According to r²SCAN+rVV10, Y2CuSi (Amm2) has a volume of 22.0 Å^3/atom.
According to r²SCAN+U, WTeO6 (P-3m1) has a volume of 14.0 Å^3/atom.
At the r2SCAN meta-GGA level, NaCo2ThN2 (P-4m2) shows a volume of 15.4 Å^3/atom.
According to r2SCAN meta-GGA, Cr4Nb9S16 (C2) has a volume of 17.2 Å^3/atom.
According to r2SCAN meta-GGA, PbSi23 (P3m1) has a volume of 20.8 Å^3/atom.
At the r2SCAN meta-GGA level, Re3Co (P63/mmc) shows a volume of 13.5 Å^3/atom.
At the r2SCAN meta-GGA level, Ti6Ru6OsAl (R-3) shows a volume of 14.3 Å^3/atom.
At the r²SCAN+rVV10 level, GaCr8Te16 (P-4m2) shows a volume of 26.8 Å^3/atom.
According to r2SCAN meta-GGA, ordered Ge0.125Si0.875 (P63mc) has a volume of 20.4 Å^3/atom.
According to r²SCAN+rVV10, Cu2Zn2Ge3I12 (P-1) has a volume of 34.0 Å^3/atom.
At the r²SCAN+rVV10 level, K2ZnZrSe4 (Pmn21) shows a volume of 26.7 Å^3/atom.
At the r2SCAN meta-GGA level, CuVS3 (C2221) shows a volume of 22.7 Å^3/atom.
According to r2SCAN meta-GGA, Ir10Au16Be14Zn4Al (I4/m) has a volume of 13.3 Å^3/atom.
According to r2SCAN meta-GGA, Tl4UO5 (I4/m) has a volume of 19.7 Å^3/atom.
At the r2SCAN meta-GGA level, Cr2Ta2S7 (P3) shows a volume of 19.0 Å^3/atom.
At the r²SCANh level, Li2Ba2AgAsTe2 (P63/mmc) shows a volume of 29.8 Å^3/atom.
Experiment gives ReI3 (P21/m) a volume of 35.92 Å³/atom (diffraction). According to r²SCAN+rVV10, ReI3 (Pmmn) has a volume of 33.9 Å^3/atom.
According to r2SCAN meta-GGA, Ni2Th13O24 (P4/mmm) has a volume of 15.1 Å^3/atom.
At the r²SCAN+rVV10 level, Ba4CaSiOTe2 (I4/mcm) shows a volume of 34.5 Å^3/atom.
According to r²SCAN+rVV10, NaTb2Mg2Zr4B10 (P-3m1) has a volume of 13.8 Å^3/atom.
According to r2SCAN meta-GGA, Ta4Sn2C3 (P-3m1) has a volume of 15.9 Å^3/atom.
At the r²SCAN+rVV10 level, AuRh2Te4 (P-1) shows a volume of 23.5 Å^3/atom.
In experiments on Mn3V2O8 (Cmce), the volume is 11.96 Å³/atom (153 K, diffraction). At the HSE06 hybrid DFT level, Mn3V2O8 (P4332) shows a volume of 11.9 Å^3/atom.
According to rev-vdW-DF2, SrSnF6 (P-31c) has a volume of 17.2 Å^3/atom.
At the r2SCAN meta-GGA level, HfTaB2C (R-3m) shows a volume of 10.4 Å^3/atom.
At the r2SCAN meta-GGA level, NaCrTiO4 (Pmc21) shows a volume of 10.1 Å^3/atom.
At the HSE06 hybrid DFT level, GaZrAsO6 (P312) shows a volume of 10.4 Å^3/atom.
According to r²SCAN+U, NiMnGe2O6 (R-3) has a volume of 10.1 Å^3/atom.
According to r2SCAN meta-GGA, Ti6Sn3N4 (P-6m2) has a volume of 13.6 Å^3/atom.
At the r2SCAN meta-GGA level, FeCo2Ni2 (P4/mmm) shows a volume of 10.9 Å^3/atom.
According to r2SCAN meta-GGA, Ag9Sb8O24 (Pm) has a volume of 13.5 Å^3/atom.
At the r2SCAN meta-GGA level, RbCaVO4 (P21/m) shows a volume of 17.5 Å^3/atom.